DFT results

Q: What does r²SCAN give for cubic ordered Hf0.25Ti0.75N (space group Pm-3m)?
A: The mass density is 7.76 g cm⁻³, the energy relative to competing phases is 39 meV/atom, the atomisation energy per atom is 6.86 eV atom⁻¹ and the total DOS at the Fermi energy is 0.42 per eV per atom.

Task: estimate the r²SCAN result for hexagonal Hf2Ni12P7 (space group P-6).
Answer: formation energy -0.7 eV atom⁻¹

Task: estimate the r²SCAN result for Fe2CoPt5 (space group P4/mmm).
Answer: volume 14 Å³ per atom

Q: What does r²SCAN give for hexagonal LaPdSn (space group P-62m)?
A: The volume is 24 Å³ per atom.

Q: What does r²SCAN+rVV10 give for the (20-23) surface plane of alpha-zirconium?
A: The work function is 3.7 eV.
When Zr (P63/mmc) is measured, the work function is 4 eV (approximate mid-value of reported values).

Q: What does HSE06 give for tetragonal silicon(IV) sulfide (space group I-42d)?
A: The volume is 23 Å³ per atom.
As measured, it has a volume of 21.34 Å³/atom (diffraction).

Q: What does HSEsol give for triclinic Bi3MnNb12O36 (space group P1)?
A: The volume is 13 Å³ per atom.

Q: What does r²SCAN give for the (230) surface plane of orthorhombic Zn2GaAsN4 (space group Pmn21)?
A: The surface energy per unit area is 1.4 J m⁻².